{"formula": "LuHfMnNi₂", "sg": "#47", "case": "1 + 1 superlattice", "xc": "PET-OMat-S (machine-learned potential)", "heat of formation [eV/atom]": -0.33}
{"formula": "AgPtCu₂", "sg": "#13", "case": "2 + 2 superlattice", "xc": "mBEEF", "near-Fermi-level density of states (DOS, window half-width ≈ 0.4 eV) [states/eV per atom]": 0.369}
{"formula": "TiWSi2O8", "sg": "Imm2", "case": "1 + 1 superlattice", "xc": "r2SCAN meta-GGA", "heat of formation [eV/atom]": -2.67}
{"formula": "Pt₂Pd₂Fe₃Co₃", "sg": "#25", "case": "1 + 1 superlattice", "xc": "DFT (PBEsol)", "average volume per atom [Å³/atom]": 12.7}
{"formula": "BaPt₂Ag₂Au", "sg": "#66", "xc": "DFT (PBEsol)", "isotropic aggregate VS [km/s]": 1.851, "Debye temperature (elastic) [K]": 226.4}
{"formula": "NbMoB4", "sg": "P6/mmm", "case": "1 + 1 superlattice", "xc": "PET-OMAD-S (machine-learned potential)", "bulk modulus B [GPa]": 267}
{"formula": "SrIrRhB2", "sg": "F222", "case": "1 + 1 superlattice", "xc": "r2SCAN meta-GGA", "average volume per atom [Å³/atom]": 15.3}
{"formula": "TiPtSi", "sg": "#62", "xc": "PBEsol+DMFT", "largest long-lived d-shell local moment in the paramagnetic state [μB]": 0.076, "maximum instantaneous local moment of a d shell [μB]": 1.630, "ratio of the quasiparticle effective mass to the band mass": 1.155}
{"formula": "Ba₂CaMgPb₂", "sg": "#26", "case": "1 + 1 superlattice", "xc": "PET-OMAD-S (machine-learned potential)", "Debye temperature (elastic) [K]": 176.0}
{"formula": "HgInGaS₄", "sg": "#3", "case": "2 + 2 superlattice", "xc": "PET-OMat-S (machine-learned potential)", "heat of formation [eV/atom]": -0.50}
{"formula": "CuAlBr₄ (copper(I) tetrabromoaluminate)", "sg": "#82", "xc": "HSE06 hybrid DFT", "computed energy band gap [eV]": 4.18, "experimental value": "CuAlBr4 (P-42c): optical gap 4.39 eV (powder, diffuse reflectance onset)"}
{"formula": "NiPdSi", "sg": "#129", "xc": "LAK", "remark": "doubtful: it includes the strain energy of another functional's geometry", "heat of formation [eV/atom]": -0.52}
{"formula": "BaSrAu2P2", "sg": "I-4m2", "case": "1 + 1 superlattice", "xc": "HSE06 hybrid DFT", "computed energy band gap [eV]": 0.00}
{"formula": "SrH₂S₂", "case": "atomically thin sheet", "xc": "HSE06+D3", "CBM depth below vacuum [eV]": 1.11}
{"formula": "ordered Cs₀.₅K₀.₅BaSb", "sg": "#187", "case": "2 + 2 superlattice", "xc": "HSE06 hybrid DFT", "bulk modulus B [GPa]": 22}
{"formula": "Sc6BC", "sg": "P2/m", "case": "1 + 1 superlattice", "xc": "LDA (VWN)", "remark": "doubtful: the average over energy may be far from the value at the Fermi level itself, and can even change the other way", "near-Fermi-level density of states (DOS, window half-width ≈ 0.4 eV) [states/eV per atom]": 1.253}
{"formula": "Mn₃Fe₃Co₂", "sg": "#25", "case": "1 + 1 superlattice", "xc": "DFT (PBEsol)", "average volume per atom [Å³/atom]": 10.0}
{"formula": "K₂FeRuO₆", "sg": "#166", "case": "2 + 2 superlattice", "xc": "PBEsol+DMFT", "largest long-lived d-shell local moment in the paramagnetic state [μB]": 3.683, "maximum instantaneous local moment of a d shell [μB]": 3.864}
{"formula": "Sr2Ag2Bi2Se3S3", "sg": "P-1", "case": "2 + 2 superlattice", "xc": "HSE06 hybrid DFT", "mass per unit volume [g/cm^3]": 6.041, "average nearest-neighbor distance ⟨dNN⟩ [angstrom]": 2.754, "lattice parameter along the a axis [angstrom]": 8.308, "cell length b [angstrom]": 8.514, "c-axis length [angstrom]": 9.115, "Se–neighbour distance averaged over the 5 closest atoms [angstrom]": 2.971}
{"formula": "ordered SrYO₂I₀.₅Br₀.₅", "sg": "#99", "case": "1 + 1 superlattice", "xc": "r2SCAN meta-GGA", "average volume per atom [Å³/atom]": 22.0}
{"formula": "ordered GeSe₀.₂₅S₀.₂₅Te₀.₅", "sg": "#6", "case": "1 + 1 superlattice", "xc": "HSE06 hybrid DFT", "absorption edge at α = 10 μm⁻¹ [eV]": 1.176, "reflectance at 589 nm [%]": 42.40, "n at 589 nm": 4.355, "optical extinction coefficient at a wavelength of 589 nm": 1.253, "n at 193 nm": 1.104, "optical extinction coefficient at a wavelength of 193 nm": 2.440}
{"formula": "Fe₂Co₄ZnSi", "sg": "#129", "case": "2 + 2 superlattice", "xc": "DFT (PBEsol)", "polycrystalline shear modulus in the Voigt-Reuss-Hill approximation [GPa]": 101.8, "Hill Young's modulus EH [GPa]": 265.0, "Poisson's ratio from the Hill-averaged bulk and shear moduli": 0.302, "longitudinal sound velocity vl (polycrystalline) [km/s]": 6.522, "isotropic aggregate VS [km/s]": 3.475, "Debye temperature (elastic) [K]": 522.0}
{"formula": "ordered Mg₀.₅Zn₀.₅S", "sg": "#156", "case": "3 + 3 superlattice", "xc": "BLYP+U", "Debye temperature (elastic) [K]": 355.7}
{"formula": "ZrPdPtSi₂", "sg": "#119", "xc": "DFT-LDA", "average volume per atom [Å³/atom]": 15.4}
{"formula": "CoNiPt₂", "sg": "#47", "case": "1 + 1 superlattice", "xc": "PET-OMat-S (machine-learned potential)", "polycrystalline shear modulus in the Voigt-Reuss-Hill approximation [GPa]": 94.02, "Hill Young's modulus EH [GPa]": 242.0, "Poisson's ratio from the Hill-averaged bulk and shear moduli": 0.287, "longitudinal sound velocity vl (polycrystalline) [km/s]": 4.469, "isotropic aggregate VS [km/s]": 2.442, "Debye temperature (elastic) [K]": 341.6}
{"formula": "Zr6Al2BC", "sg": "R-3m", "case": "2 + 2 superlattice", "xc": "DFT (PBEsol)", "average volume per atom [Å³/atom]": 18.5}
{"formula": "WCo₅", "sg": "#65", "xc": "SevenNet-0 (machine-learned potential)", "heat of formation [eV/atom]": -0.10}
{"formula": "BaSrOTe", "sg": "Pma2", "case": "2 + 2 superlattice", "xc": "r2SCAN meta-GGA", "average volume per atom [Å³/atom]": 29.9}
{"formula": "ordered MoSSe₀.₅Te₀.₅", "sg": "#156", "xc": "r²SCAN+D3(BJ)", "computed energy band gap [eV]": 0.57}
{"formula": "PdPt2NiSiGe", "sg": "P3m1", "case": "1 + 1 superlattice", "xc": "BEEF-vdW", "near-Fermi-level density of states (DOS, window half-width ≈ 0.4 eV) [states/eV per atom]": 0.330}
{"formula": "TiNbNi₂Cu₂", "sg": "#164", "xc": "MACE-MPA-0 (machine-learned potential)", "average volume per atom [Å³/atom]": 13.3}
{"formula": "1T-niobium ditelluride", "sg": "#164", "xc": "r²SCAN+D3(BJ)", "near-Fermi-level density of states (DOS, window half-width ≈ 0.4 eV) [states/eV per atom]": 0.569}